Calculated properties

PBEsol+DMFT at 600 K with a fixed double counting predicts that cubic ZrCoNi4 (No. 216) (double counting: fixed, kelvin: 600) has a magnetic ions' share of the states at the poorer edge of the gap by DMFT, taken as 0 if there is no gap or a wide band sets it of 0.0 %.

r2SCAN+U gives orthorhombic Ni3O4 (No. 65) a volume of 9.9 Å³ per atom.

HSEsol gives BaGa2GeSe6 (P1) a magnetic moment of 0.00 μB per atom.

PBEsol against the same mixture gives rhombohedral NaBiGe2O6 (No. 146) (compare: mixture) an energy in PBEsol above the mixture of its competing phases of 101 meV per atom.

r²SCAN predicts that hexagonal Re2C (No. 194) has a bulk modulus of 425 GPa. In experiments on Re2C (P63/mmc), the bulk modulus is 375 GPa (single crystal, single-crystal XRD under compression).

r2SCAN+rVV10 predicts that triclinic Ba4Mo9S22 (No. 2) has a shear modulus of 20 GPa and a Young's modulus of 53 GPa.

r²SCAN predicts that orthorhombic HgAl2O4 (No. 19) has a density of 5.70 g/cm³, an energy above competing phases of 95 meV/atom and a cohesive energy of 5.11 eV/atom.

r2SCANh gives LuHfSbO6 (P2/c) a calculated band gap of 4.36 eV.

r2SCAN0 predicts that tetragonal LiBF4 (No. 88) has a calculated least direct gap of 12.61 eV, a density of 2.43 g/cm³ and an energy above competing phases of 39 meV/atom. Experimentally, LiBF4 (orthorhombic) has a density of 1.967 g/cm³.

HSEsol gives tetragonal Rb2HgF4 (No. 139) a volume of 20.1 Å³ per atom.

r2SCAN+U predicts that monoclinic Sr2CoTi2O7 (No. 15) has a largest atomic moment of 2.49 μB and a magnetisation of 0.22 T.

r²SCAN predicts that monoclinic MnNbO4 (No. 14) has a formation energy of -2.54 eV per atom.